formula, symmetry, system, method, remark, result, expt.
Cu3Ni2, P-3m1, -, r2SCAN+rVV10, -, volume 12.2 Å³/atom, -
Pd2Zr, Fddd, -, HSE12, -, calculated electronic band gap 0.00 eV, -
Ag2Ge, P-1, -, hybrid DFT (HSE06), -, calculated electronic band gap 0.00 eV, -
CuAgFrPo2, I-4m2, -, OFR2, -, DOS near E_F (about ±0.2 eV) 0.432 states/eV per atom, -
AlPt3, Pm-3m, -, vdW-DF-cx, -, volume 14.7 Å³/atom, -
K2O, P42/mnm, -, PBEsol+D3(BJ), without LO-TO splitting, ω_max(Γ) 292 1/cm, -
HfSc2MgO6, R3, -, SevenNet-0 (machine-learned potential), -, c44 73.51 GPa; isotropic Poisson ratio (VRH) 0.300; polycrystalline longitudinal sound velocity 6.808 km/s; transverse wave speed c_T in a polycrystalline solid 3.635 km/s; Debye temperature from elastic wave velocities 530.7 K, -
CsI2Cl, R-3m, -, r2SCAN+D3(BJ)-ATM, -, volume 43.4 Å³/atom, -
Ru3Ta, P63/mmc, -, DFT (r2SCAN), -, volume 14.5 Å³/atom, -
GaCu3, I4/mmm, -, HSE12, -, calculated electronic band gap 0.00 eV, -
InHg2CuTeS3, P1, -, r2SCAN+SOC, -, volume 25.5 Å³/atom, -
Ti4MgCaO8, Amm2, -, hybrid DFT (HSE06), -, volume 10.2 Å³/atom, -
Sn2CdPbTe4, P2/m, -, MACE-MPA-0 (machine-learned potential), -, volume 32.5 Å³/atom, -
Li2NaSe9, Imm2, -, hybrid DFT (HSE06), -, DOS near E_F (about ±0.4 eV) 0.234 states/eV per atom, -
antiperovskite HgMn3N, -, -, hybrid DFT (HSE06), not the ground state, calculated electronic band gap 0.00 eV, -
Ti6O, P-31m, +3.6% uniaxial strain along [0001], DFT (r2SCAN), -, "DOS near E_F (about ±0.2 eV) 0.773 states/eV per atom; E(ε) − E(0) 14.95 meV atom⁻¹; σ (uniaxial, tension positive) 8.375 GPa", -
CsRb3Fe2O4, Amm2, -, r2SCAN+rVV10, doubtful: it includes the strain energy of another functional's geometry, E_form -1.30 eV per atom, -
Ag3Te2, P-3m1, -, PET-OMAD-S (machine-learned potential), -, lowest ω_opt(Γ) (< 0 if imaginary) 65.69 1/cm, -
WVN, P3m1, -, SOGGA, -, "DOS near E_F (about ±0.2 eV) 0.716 states/eV per atom; average electron speed at the Fermi level 5.016 10⁵ m/s; direction-averaged Drude plasma frequency 6.918 eV; free-carrier plasma energy in the ab plane 6.695 eV; Drude ħω_p (c-axis component) 7.344 eV; product of resistivity and electron mean free path, averaged over directions 5.671 10⁻¹⁶ Ω m²", -
NiPdCl6, R-3, -, PBEsol+DMFT, not the ground state, max. long-lived d moment (PM state) 1.761 Bohr magnetons; largest unscreened (instantaneous) d-shell local moment 1.845 Bohr magnetons, -
PbSnGe2Si8, P1, "+2.4% biaxial strain in the (010) plane, other dimensions held", hybrid DFT (HSE06), -, calculated direct band gap 0.912 eV; E(ε) − E(0) 15.24 meV atom⁻¹; average in-plane stress (σ_xx + σ_yy)/2 (tensile > 0) 4.224 GPa, -
zincblende MgSe, -, -, PET-OMat-S (machine-learned potential), -, directionally averaged lattice thermal conductivity κ_L at 300 K 20.66 W/(m·K); isotropic average of the lattice thermal conductivity tensor at 300 K in the absence of isotopic disorder 22.19 W/(m·K), -
Al2In3P2Sb3, R3m, on the lattice of In3Ga2P2Sb3, HSE03+SOC, -, calculated electronic band gap 0.00 eV, -
SnSr6S8, Fm-3m, -, DFT (LDA), doubtful: it includes the strain energy of another functional's geometry, E_form -1.92 eV per atom, -
Li7P, Fm-3m, -, DFT (r2SCAN), -, DOS near E_F (about ±0.2 eV) 0.371 states/eV per atom, -
SnGeSe4, C2/m, -, HSE06+D3(BJ), -, calculated electronic band gap 0.82 eV, -
WMoInKO8, P3m1, -, rMS-RPBEl, -, E_form -1.89 eV per atom, -
GaAlAsSb, Pmm2, at 3 GPa, DFT (r2SCAN), -, directionally averaged lattice thermal conductivity κ_L at 300 K 39.43 W/(m·K); isotropic average of the lattice thermal conductivity tensor at 300 K in the absence of isotopic disorder 40.15 W/(m·K), -
K2CsI3, P-3m1, -, PET-MAD-S 1.6+D3(BJ) (machine-learned potential), without LO-TO splitting, ω_max(Γ) 128 1/cm, -
LiCo2GaSe4, I-42m, -, DFT (r2SCAN), doubtful, directionally averaged hole effective mass (harmonic mean) 2.219 m_e, -
Ta2CSeTe, Cm, -, BEEF-vdW, -, DOS near E_F (about ±0.4 eV) 0.218 states/eV per atom, -
cubic BAs, -, -2% uniaxial strain along [001], SCAN+rVV10, -, volume 13.4 Å³/atom, unstrained BAs (F-43m): volume = 13.63 Å³/atom (diffraction)